Simulation summary

Task: estimate the r2SCAN meta-GGA result for Na2NiSe2 (Cmc21).
Answer: density 4.11 g/cm³, energy above competing phases 14 meV/atom and cohesive energy 3.25 eV/atom

Task: estimate the r²SCAN+rVV10 result for TlInCl2 (Pmma).
Answer: volume 29 Å³/atom

Q: What does r2SCAN meta-GGA give for NbNS (Pmmn)?
A: The electron effective mass is 0.46 m_e.

Task: estimate the optB86b-vdW result for SrSnSe2 (Cc).
Answer: formation energy -1.3 eV/atom

Q: What does r2SCAN meta-GGA give for B11 TiAu (P4/nmm)?
A: The volume is 17 Å³/atom.
Experiment gives TiAu (Pm-3m) a volume of 17.23 Å³/atom (diffraction).

Task: estimate the r2SCAN meta-GGA result for indium monosulfide (I4/mmm).
Answer: formation energy -0.7 eV/atom
Measurements on InS (Pnnm) find a formation enthalpy of -138.1 kJ/mol (298.15 K).

Q: What does r2SCAN meta-GGA give for Sr2ScIn3O8 (Pmn21)?
A: The magnetic moment is 0.0 μB/atom.

Q: What does r²SCAN, for the best-conducting or the mean polarisation give for Li2Sc2Zr2Pt5 (I4/mmm) (remark: above a zero of ε1 at 2.24 eV that is too damped to count)?
A: The energy of the lowest plasmon for the best-conducting or the mean polarisation is 12.22 eV.